Simulation summary

formula  space group  method  remark  V/N [Å³ per atom]  measured
Mg2Zn2TeSe3  R3m  PBEsol  -  25.7  -
monoclinic Nb2O5  C2/m, #12  MACE-MPA-0 (machine-learned potential)  -  19.2  Nb2O5 (C2/c): volume 11.91 Å³/atom (diffraction)
In2ScGaAl4O12  P1  PBEsol  doubtful: it relaxed to a cell whose proportions differ from the given one's by over 8%  10.8  -
AgCuAl  R3m  PBE  -  15.2  -
tetragonal TiVO4  P-42_1m, #113  PBEsol  -  10.0  -
BN  P-6m2  rVV10  -  9.0  BN (F-43m): volume 5.91 Å³/atom (diffraction)
monoclinic SnGeCSi9  Cm, #8  PBEsol  -  19.3  -
rhombohedral Co2TiSnO6  R3, #146  PBE  -  11.1  -
InGa3N4  P1  PBEsol  doubtful: it relaxed to a cell whose proportions differ from the given one's by over 8%  12.3  -
In4GaAlAs6  Cm  LAK  -  27.8  -
monoclinic In3Se2S  Cm, #8  PBE+D3(BJ)  -  28.3  -
rhombohedral Ta2MoWO11  R3m, #160  MACE-MPA-0+D3(BJ) (machine-learned potential)  -  16.6  -